At the DFT-PBE level, In_Si (site 2 of 2) in AgBa2Si3 in Fddd, no. 70 (1/12 substitution) shows a lattice constant a of 8.742 Å, a unit cell dimension b of 15.15 Å, a lattice parameter c of 19.89 Å, an average distance from the impurity site to the 3 nearest atoms of 2.637 Å and a volume change per atom of 2.536 %.
At the DFT-r2SCAN level, MgCu in Pm-3m, no. 221 shows a lattice constant a of 3.117 Å.
At the DFT-r2SCAN level, Mg2Cd2ZnHgTe6 in C2 shows a lattice constant a of 6.459 Å, a unit cell dimension b of 19.32 Å, a lattice parameter c of 6.461 Å and a lattice angle β of the conventional cell of 90.07 degrees.
At the DFT-PBEsol level, TaWN2 in Cm shows a lattice constant a of 13.32 Å, a unit cell dimension b of 3.025 Å, a lattice parameter c of 5.247 Å, a theoretical density of 13.36 g/cc, a mean nearest-neighbour distance of 1.965 Å and a lattice angle β of the conventional cell of 112.6 degrees.
According to DFT-r2SCAN, α-Sn has a lattice constant a of 6.567 Å. Measurements on it find a = 6.489 Å (alpha).
According to DFT (LDA), Ga4Ti2Y in I4/mmm, no. 139 has a lattice constant a of 6.619 Å, a lattice parameter c of 5.328 Å, a theoretical density of 6.595 g/cc, a mean nearest-neighbour distance of 2.661 Å and a shortest interatomic distance d_min of 2.618 Å. Experiment gives it a = 6.712, c = 5.484 Å (diffraction).
According to DFT-PBE, NiCo3Si8 in I4/mmm, no. 139 has a lattice constant a of 5.368 Å and a lattice parameter c of 10.75 Å.
According to DFT-PBE, ZrTaAlC in P-3m1 has a lattice constant a of 3.210 Å and a lattice parameter c of 14.23 Å.
At the DFT-PBEsol level, LiC in Immm shows a lattice constant a of 3.598 Å and a unit cell dimension b of 4.838 Å. Measurements on LiC (Immm) find a = 3.652, b = 4.831, c = 5.434 Å (diffraction, on the paper's own axes).
According to DFT-PBEsol, Pb2SnSe2Te in Immm, no. 71 has a lattice constant a of 4.352 Å, a unit cell dimension b of 6.164 Å, a lattice parameter c of 13.07 Å, a theoretical density of 7.752 g/cc, a mean nearest-neighbour distance of 3.030 Å and a shortest interatomic distance d_min of 2.997 Å.
According to DFT-PBE, P_C (site 1 of 3) in VTa4C5 in R-3m, no. 166 (dopant: P, 6.67%) has a lattice constant a of 3.168 Å, a lattice parameter c of 38.61 Å, an average distance from the impurity site to the 6 nearest atoms of 2.451 Å and a volume change per atom of 3.360 %.
According to DFT-PBEsol, In_Ge in Ge3Si3N8 in P-6, no. 174 (1/6 substitution) has a lattice constant a of 7.957 Å, a lattice parameter c of 3.023 Å, an average distance from the impurity site to the 4 nearest atoms of 2.033 Å and a volume change per atom of 3.381 %.
According to DFT-PBE, Sr_Gd in GdCl3 in P63/m, no. 176 (dopant: Sr, 16.7%) has a lattice constant a of 7.714 Å, a lattice parameter c of 4.063 Å, an average distance from the impurity site to the 9 nearest atoms of 3.026 Å and a volume change per atom of 4.227 %.
According to DFT-PBE, ZrPtSi in F-43m has a lattice constant a of 6.131 Å, a theoretical density of 9.063 g/cc, a mean nearest-neighbour distance of 2.655 Å and a shortest interatomic distance d_min of 2.655 Å.
According to DFT-PBE, Pb3SSeTe in P3m1, no. 156 has a lattice constant a of 4.427 Å and a lattice parameter c of 10.85 Å.
According to DFT-PBEsol, As_Se in Sn2S3Se in Ima2, no. 46 (1/4 substitution) has a lattice constant a of 7.357 Å, a unit cell dimension b of 10.57 Å, a lattice parameter c of 7.331 Å, an average distance from the impurity site to the 3 nearest atoms of 2.731 Å and a volume change per atom of -0.831 %.
According to DFT-PBE, Mg_Al (site 2 of 2) in Al2Ga4InSb7 in P1, no. 1 (1/4 substitution) has a lattice constant a of 4.421 Å, a unit cell dimension b of 7.713 Å, a lattice parameter c of 13.41 Å, an average distance from the impurity site to the 4 nearest atoms of 2.795 Å and a volume change per atom of 0.796 %.
At the DFT-PBEsol level, Zr3TaC4 in Pm-3m shows a lattice constant a of 4.603 Å.
At the DFT-r2SCAN level, C_N (site 6 of 6) in AlGa3In2N6 in P3m1, no. 156 (1/24 substitution) shows a lattice constant a of 3.283 Å, a lattice parameter c of 16.22 Å, an average distance from the impurity site to the 4 nearest atoms of 1.990 Å and a volume change per atom of 0.436 %.
At the DFT-PBEsol level, a freestanding sheet of VSe2 (+1.6% in-plane biaxial strain) shows a lattice constant a of 3.313 Å and an out-of-plane distance between the outermost atoms of 3.119 Å.
According to DFT-PBEsol, Zr substituting for Nb in WC-type NbN in P-6m2 (1 in 18) has a lattice constant a of 2.942 Å, a lattice parameter c of 2.858 Å, an average distance from the impurity site to the 6 nearest atoms of 2.259 Å and a volume change per atom of 0.634 %.
According to DFT (LDA), Sn_Si (10-fold site) in NiCoSi4 in R-3m, no. 166 (dopant: Sn, 6.25%) has a lattice constant a of 3.794 Å, a lattice parameter c of 18.60 Å, an average distance from the impurity site to the 10 nearest atoms of 2.598 Å and a volume change per atom of 3.396 %.
At the r²SCAN+D3(BJ) level, ZrHfS4 in C2/m, no. 12 shows a lattice constant a of 13.29 Å, a unit cell dimension b of 3.645 Å, a lattice parameter c of 6.313 Å and a lattice angle β of the conventional cell of 118.3 degrees.
At the DFT-PBEsol level, Cu3Au2 in C2/m, no. 12 shows a lattice constant a of 9.041 Å, a unit cell dimension b of 2.787 Å, a lattice parameter c of 6.660 Å, a theoretical density of 13.94 g/cc, a mean nearest-neighbour distance of 2.600 Å and a lattice angle β of the conventional cell of 123.9 degrees.
At the DFT-PBE level, NaPH6 in R-3m, no. 166 shows a lattice constant a of 6.381 Å, a lattice parameter c of 5.974 Å, a theoretical density of 1.419 g/cc, a mean nearest-neighbour distance of 1.623 Å and an average bond length from P to its 6 closest atoms of 1.505 Å.
At the DFT-PBEsol level, S substituting for N (next to 3 Si) in Zr3Si3N8 in R3 (1 in 16) shows a lattice constant a of 9.573 Å, a lattice parameter c of 6.611 Å, an average distance from the impurity site to the 3 nearest atoms of 2.273 Å and a volume change per atom of 7.140 %.
At the DFT-PBEsol level, Mg_Al (site 3 of 3) in Al3GaN4 in Pm, no. 6 (1/12 substitution) shows a lattice constant a of 5.042 Å, a unit cell dimension b of 3.145 Å, a lattice parameter c of 5.465 Å, an average distance from the impurity site to the 4 nearest atoms of 2.044 Å and a volume change per atom of 1.371 %.
According to DFT-PBE, eta-Sn4Au in Ccce, no. 68 has a lattice constant a of 6.670 Å, a unit cell dimension b of 11.96 Å, a lattice parameter c of 6.554 Å, a theoretical density of 8.534 g/cc, a mean nearest-neighbour distance of 2.906 Å and a shortest interatomic distance d_min of 2.906 Å. Experiment gives it a = 6.516 Å (298 K, Bond X-ray diffractometry, on the paper's own axes). Experiment gives Sn4Au (η, PtSn4 type, Aea2) a density of 9.2 g/cm³.
According to DFT-PBEsol, C49 TiSi2 in Cmcm, no. 63 has a lattice constant a of 3.518 Å, a unit cell dimension b of 13.35 Å and a lattice parameter c of 3.557 Å. As measured, TiSi2 (Cmcm) has a = 3.55, b = 13.49, c = 3.55 Å (film, X-ray diffraction, on the paper's own axes).
According to DFT-r2SCAN, rock-salt AlAs in Fm-3m has a lattice constant a of 5.260 Å.
According to DFT-PBEsol, Al2In3P3As2 in Cm, no. 8 has a lattice constant a of 7.087 Å, a unit cell dimension b of 4.092 Å and a lattice parameter c of 16.94 Å.
According to DFT-r2SCAN, CoNiAl2 in P4/mmm has a lattice constant a of 2.825 Å, a lattice parameter c of 5.754 Å, a theoretical density of 6.203 g/cc, a mean nearest-neighbour distance of 2.457 Å and a shortest interatomic distance d_min of 2.451 Å.